Simulation summary

magnesium germanium phosphide (MgGeP2) in Pna2_1, no. 33 by DFT (r2SCAN) -> lattice constant a 6.745 Å, lattice constant b 8.107 Å, lattice constant c 6.479 Å
LuYO3 in P3m1, Zr substituting for Lu, under +1% of biaxial strain in the (0001) plane, 1 in 6 by DFT (PBEsol) -> lattice constant a 3.619 Å, lattice constant c 5.619 Å, mean distance from the doped site to its 4 nearest neighbours 2.127 Å, change in volume per atom -0.598 %
La2CCl in R-3m, no. 166 by DFT (PBEsol) -> lattice constant a 3.813 Å, lattice constant c 21.60 Å, density 5.960 g/cm³, mean distance to the nearest neighbour 2.739 Å, shortest distance between two atoms 2.618 Å; vs measured: a = 3.878, c = 21.691 Å (diffraction)
YSc2InN4 in C2/m by DFT (PBE) -> lattice constant a 10.96 Å, lattice constant b 3.308 Å, lattice constant c 5.678 Å, density 5.723 g/cm³, mean distance to the nearest neighbour 2.292 Å, mean distance from In to its 6 nearest neighbours 2.387 Å
HfTi3Si8 in C222, Mg substituting for Ti (site 2 of 2), 1 in 6 by DFT (LDA) -> lattice constant a 8.266 Å, lattice constant b 8.628 Å, lattice constant c 4.800 Å, mean distance from the doped site to its 10 nearest neighbours 2.787 Å, change in volume per atom 1.733 %
ordered Ga1.5Al0.5O3 in Cm, no. 8, S atom occupying an O lattice site (SO) (site 2 of 6), 1-in-18 replacement by DFT (PBE) -> lattice constant a 12.52 Å, lattice constant b 3.109 Å, lattice constant c 5.891 Å, mean distance from the doped site to its 3 nearest neighbours 2.191 Å, change in volume per atom 4.099 %
yttrium tantalate (YTaO4) in P2_1, no. 4 by DFT (PBEsol) -> lattice constant a 5.133 Å, lattice constant b 5.178 Å, lattice constant c 5.333 Å, density 7.892 g/cm³, mean distance to the nearest neighbour 2.036 Å, β of the conventional cell 97.61 °; vs measured: YTaO4 (phase not stated): density = 7.5 g/cm³ (Nb-activated phosphor)
NbFeCo3Cu3 in P-4m2, Zn substituting for Co (next to 4 Co, 4 Cu and 4 Nb), 16.7% Zn by DFT (PBEsol) -> lattice constant a 3.671 Å, lattice constant c 7.039 Å, mean distance from the doped site to its 12 nearest neighbours 2.605 Å, change in volume per atom 2.282 %
InGa5P2As4 in P3m1, no. 156 by DFT (PBEsol) -> lattice constant a 3.981 Å, lattice constant c 19.80 Å
RuIr in P-6m2 by DFT (PBEsol) -> lattice constant a 2.708 Å, lattice constant c 4.307 Å, density 17.81 g/cm³, mean distance to the nearest neighbour 2.661 Å, shortest distance between two atoms 2.661 Å
Pb4SnSe4Te in Cm by DFT (PBEsol) -> lattice constant a 7.519 Å, lattice constant b 4.341 Å, lattice constant c 17.90 Å
MoCSi in I4mm, no. 107, Ga atom occupying a C lattice site (GaC), 1-in-9 replacement by DFT (r2SCAN) -> lattice constant a 2.984 Å, lattice constant c 8.688 Å, mean distance from the doped site to its 4 nearest neighbours 2.578 Å, change in volume per atom 2.729 %